Simulation summary

1. Ir<sub>3</sub>Te<sub>8</sub> [No. 148]: Eliashberg theory (on r2SCAN's linear response, with PBEsol's spin-orbit correction) γ (r2SCAN, with SOC correction if any) 12.87 mJ/(mol K²), anisotropic Eliashberg Tc with the r2SCAN functional (incl. SOC correction, if any) 2.4 K, electron-phonon coupling constant λ 0.59, isotropic Eliashberg T<sub>c</sub> 1.6 K, r2SCAN pairing gap variation over the Fermi surface, with spin-orbit correction if any 126 %, clean-limit London penetration depth (r2SCAN, with any spin-orbit correction) 107 nm
2. BeSiP2 [I-42d]: HSE06 with spin-orbit coupling, on the junction's k-mesh calculated SOC-included band gap of the junction's host crystal 1.83 eV
3. SrZn2O3 [Immm]: r2SCAN meta-GGA cell volume per atom 12.3 Å³/atom
4. MoIn<sub>4</sub> [No. 229]: r2SCAN+rVV10 G-modulus 55 GPa, Young's modulus E 134 GPa
5. HfGeSe [No. 129]: r2SCAN meta-GGA cell volume per atom 18.8 Å³/atom; vs expt.: volume = 18.61 Å³/atom (diffraction)
6. In<sub>3</sub>Al<sub>5</sub>O<sub>12</sub> [No. 230]: HSE06 hybrid DFT calculated direct band gap 4.29 eV
7. trirutile ZnTa<sub>2</sub>O<sub>6</sub>: r2SCAN meta-GGA total magnetic moment per atom 0.00 μB per atom
8. cubic BAs [No. 216]: r2SCAN meta-GGA lattice thermal conductivity along the most conductive direction at room temperature (BTE, r2SCAN) 1408.43 W m-1 K-1, lattice thermal conductivity enhancement on isotopic purification at room temperature (r2SCAN) 17.5 %